MgSe₂Sn (space group P3̄m1); HSE06 hybrid DFT; theoretical energy gap 0.66 eV
MgSc₂Se₄ (space group I4̄2m); r2SCAN+D3(BJ)-ATM; volume 28.8 A^3/atom
Ta2W2Cu (space group I4/mmm); GGA-PBEsol; volume 15.7 A^3/atom
Mg₂SeTe (space group R3̄m), -1.6% equibiaxial strain in (0001); GGA-PBEsol; E_strained − E_unstrained 4.961 meV per atom; avg. in-plane stress (+ = tension) -1.982 GPa
AlNi₂Ru₃ (space group P3m1); HSE06 hybrid DFT; volume 12.5 A^3/atom
MgS₃Zn₂ (space group I4̄m2), shear strain of +2.25% between the [001] and [110] directions; r2SCAN meta-GGA; mean nearest-neighbour distance 2.353 Å; shortest center-to-vertex distance in the S coordination polyhedron 2.338 Å; maximum distance from S to its first-shell neighbors 2.432 Å
LaNZn (space group P4₂/mmc); HSE06 hybrid DFT; theoretical energy gap 0.00 eV
NaAgCdGeSe4 (space group I-4), +0.5% uniaxial strain along [100]; HSE06 hybrid DFT; lowest optical phonon frequency at Γ (imaginary shown as negative) 33.65 cm⁻¹
O₆Ru₂Sr (space group P3̄1m), shear strain of +0.75% between the [11̄00] and [0001] directions; vdW-DF3-opt2 (remark: without LO-TO splitting); top zone-centre optical mode 648 cm⁻¹ [experimental value: unstrained O6Ru2Sr (layered hexagonal, Ru honeycomb, P-31m): highest zone-centre phonon 632.5 cm⁻¹ (powder, 300 K, polarized Raman)]
AsIn₂Sb (space group I4̄2d); r2SCAN meta-GGA; a 6.338 Å; lattice parameter c 12.63 Å; crystal density 5.582 g cm⁻³; mean nearest-neighbour distance 2.702 Å; average distance d_avg from As to the 4 nearest atoms 2.661 Å
ISSc (space group R3̄m); r2SCAN+D3(BJ); volume 27.4 A^3/atom
L12 Rh₃Zr (space group Pm3̄m); GGA-PBEsol; volume 14.9 A^3/atom [experimental value: volume 15.06 Å³/atom (diffraction)]
MgLa2HfO6 (space group C2/m); GGA-PBEsol; formation energy -3.39 eV atom⁻¹
Al₃As₃InP (space group Pmm2), 2 GPa; r2SCAN meta-GGA; volume 22.9 A^3/atom
AgCu₂Mg (space group I4/mmm); TPSS; volume 14.5 A^3/atom
Ba₂CaSe₆Ta (space group C2/m); OFR2; theoretical energy gap 0.00 eV